Compound; Space group; Method; Result; experimental value
lanthanum orthoniobate; #115; GGA-PBE; theoretical minimum direct energy gap 2.104 eV; LaNbO4 (monoclinic fergusonite, C2/c): band gap 4.35 eV (powder, UV-vis diffuse reflectance)
lutetium orthoniobate; #4; SevenNet-l3i5 (machine-learned potential); compression modulus 176 GPa; -